Simulation summary

| crystal | space group | case | theory | remark | result | observed |
|---|---|---|---|---|---|---|
| vacancy-ordered double perovskite Cs2TeBr6 | Fm-3m | Cl substituting for Br, 1 in 24 | HSE06 | - | computed width of the largest electronic gap close to E_F 2.825 eV; computed E_LUMO − E_HOMO 2.825 eV | undoped Cs2TeBr6 (Fm-3m): optical gap = 1.9 eV (powder, absorption edge) |
| WZn₂MgO₆ | #146 | neutral interstitial H atom, supercell size: 40 atoms | TASK | doubtful: a missing or small moment may come from starting with too little spin, or none | computed width of the largest electronic gap close to E_F 3.430 eV; computed E_LUMO − E_HOMO 0.000 eV | - |
| AlAg₂BO₄ | #82 | Al-site Cd, 1 out of 4 | r²SCAN+rVV10 | - | computed width of the largest electronic gap close to E_F 0.869 eV; computed E_LUMO − E_HOMO 0.000 eV | - |
| hafnium germanate | #15 | - | DD-RSH-CAM | - | computed width of the largest electronic gap close to E_F 7.481 eV; computed E_LUMO − E_HOMO 7.481 eV | - |
| MoLi₂NaF₆ | #148 | F-site Br, 1 out of 24 | HSE06 | - | computed width of the largest electronic gap close to E_F 4.233 eV; computed E_LUMO − E_HOMO 4.233 eV; M_tot per cell 12 Bohr magnetons; largest atomic spin magnetic moment 1.992 Bohr magnetons | - |
| ordered PtS₁.₅Se₀.₅ | #6 | - | HSE06+D3(BJ) | - | computed width of the largest electronic gap close to E_F 0.846 eV; computed E_LUMO − E_HOMO 0.846 eV | - |
| SnZrNi₂O₆ | #146 | neutral Zr interstitial, supercell size: 40 atoms | r2SCAN | not the ground state; doubtful: the run may have ended in a false, metastable or unconverged electronic or spin state | computed width of the largest electronic gap close to E_F 0.858 eV; computed E_LUMO − E_HOMO 0.000 eV | - |
| Ga₂Ag₂S₃Te | #5 | Ga-site Ge, 1 out of 8 | r²SCAN+rVV10 | - | computed width of the largest electronic gap close to E_F 0.696 eV; computed E_LUMO − E_HOMO 0.000 eV | - |
| MgGeNb₂O₈ | #8 | neutral Nb monovacancy (site 1 of 2), supercell size: 36 atoms | HSE06 | - | computed width of the largest electronic gap close to E_F 1.184 eV; computed E_LUMO − E_HOMO 0.774 eV; M_tot per cell 5 Bohr magnetons; largest atomic spin magnetic moment 1.233 Bohr magnetons | - |
| cinnabar (HgS) | P3221 | Hf substituting for Hg, 1 in 12 | HSE06 | - | computed width of the largest electronic gap close to E_F 0.266 eV; computed E_LUMO − E_HOMO 0.155 eV | undoped HgS (red HgS, P3121): band gap = 2.1 eV |
| delafossite silver gallate | #166 | O-site Br, 1 out of 14 | PBEsol+D3(BJ) | - | computed width of the largest electronic gap close to E_F 0.380 eV; computed E_LUMO − E_HOMO 0.000 eV | undoped AgGaO2 (α, delafossite, R-3m): band gap = 2.38 eV |
| GaIn₃P₂As₂ | #160 | P-site Sb (site 1 of 4), 1 out of 12 | HISS | - | computed width of the largest electronic gap close to E_F 1.007 eV; computed E_LUMO − E_HOMO 1.007 eV | - |